compound	symmetry	system	method	remark	result	measured
alpha-iron disilicide	-	-	r2SCAN	the magnetic order is undecided	largest atomic moment 0.18 μB; magnetisation 0.05 T; size of the spin polarisation at Fermi level 73 %; lead of parallel spins over the best other order 0.0 meV per magnetic atom	-
ZnCuLuAs2	P3m1	temperature: 300	r2SCAN	-	lattice thermal conductivity along c at 300 K by the Boltzmann equation in r2SCAN 1.60 W/(m K)	-
PdSr2O3	Pmma	non-spin-polarized	r2SCAN	-	volume 15.1 Å³/atom	PdSr2O3 (Immm): volume 15.10 Å³/atom (diffraction)
TiHfLa2O4N2	P21	-	r2SCAN	-	formation energy -3.04 eV/atom	-
Ta2Ti2O9	C2/m	temperature: 300	r2SCAN	-	lattice thermal conductivity in its best direction at 300 K by the Boltzmann equation in r2SCAN 10.69 W/(m K); mean lattice thermal conductivity with one isotope of each element at 300 K by the Boltzmann equation in r2SCAN 6.67 W/(m K); share of the heat-carrying phonons' scattering that is by four-phonon collisions at 300 K by the Boltzmann equation in r2SCAN 9.4 %; free path beyond which half of the heat is carried at 300 K by the Boltzmann equation in r2SCAN 34.8 nm; lattice thermal conductivity along a at 300 K by the Boltzmann equation in r2SCAN 5.25 W/(m K); lattice thermal conductivity along b at 300 K by the Boltzmann equation in r2SCAN 10.69 W/(m K)	-
BiY4RbTe4	R3m	-	r2SCAN+rVV10	-	density 5.95 g/cm³; energy above competing phases 16 meV/atom; cohesive energy 4.59 eV/atom; states at Fermi level 0.35 per eV per atom	-
PdAg3H	P4/mmm	-	r2SCAN	-	density 10.33 g/cm³; energy above competing phases 17 meV/atom; states at Fermi level 0.20 per eV per atom	-
aluminum oxide	Pbcn	-	r2SCAN	-	volume 8.3 Å³/atom	Al2O3 (R-3c): volume 8.49 Å³/atom (298 K, diffraction)